Computed values

Compound & Space group & Method & Remark & Result & experiment \\
\hline
RhSbAs & P21/c & HSE06 hybrid DFT & - & calculated smallest direct gap 0.75 eV & band gap 0.4 eV (ceramic, 300 to 500 K, thermal gap, approximate, resistivity vs temperature) \\
Ca5P3H & P63/mcm & HSE06 hybrid DFT & - & calculated smallest direct gap 1.38 eV & - \\
Cs3PSe4 & Pnma & HSE06 hybrid DFT & - & calculated smallest direct gap 2.95 eV & - \\
Bi14CrO24 & P1 & HSE06 hybrid DFT & - & calculated smallest direct gap 3.24 eV & - \\
ordered Mg0.25Zn0.75O & I4/mmm & HSE06 hybrid DFT & - & calculated smallest direct gap 4.34 eV & Mg0.25Zn0.75O (alloy, wurtzite, P63mc): band gap 3.8 eV (film, 300 K, optical absorption) \\
SbSe2 & C2/m & HSE06 hybrid DFT & - & calculated smallest direct gap 1.46 eV & - \\
CuZn2AlSe4 & Pmn21 & HSE06 hybrid DFT & - & calculated smallest direct gap 2.34 eV & - \\
orthorhombic I & Cmce & HSE06 hybrid DFT & - & calculated smallest direct gap 1.97 eV & band gap 1.3 eV \\
ScGaO3 & Pm-3m & HSE06 hybrid DFT & - & calculated smallest direct gap 3.55 eV; ρ_calc 5.19 g/cm³; decomposition energy ΔE_d (compound minus competing phases) 719 meV/atom & - \\
Ba2CaP2 & P21/c & HSE06 hybrid DFT & - & calculated smallest direct gap 2.18 eV & - \\
ordered CdTe0.2Se0.8 & I-4m2 & HSE06 hybrid DFT & - & calculated smallest direct gap 1.30 eV & CdTe0.2Se0.8 (alloy, P63mc): band gap 1.56 eV (film, optical absorption) \\
BaAlGe5O2N7 & P1 & HSE06 hybrid DFT & - & calculated smallest direct gap 4.39 eV & - \\
delta′-SrSiO3 & - & HSE06 hybrid DFT & - & calculated smallest direct gap 6.53 eV & - \\
LiPrS2 & R-3m & HSE06 hybrid DFT & 4f levels left out & calculated smallest direct gap 3.45 eV; calculated band gap including spin-orbit coupling 2.58 eV & - \\
orthorhombic perovskite BiInO3 & Pna21 & HSE06 hybrid DFT & - & calculated smallest direct gap 4.26 eV & - \\
HAsO3 & P-1 & HSE06 hybrid DFT & - & calculated smallest direct gap 4.92 eV & - \\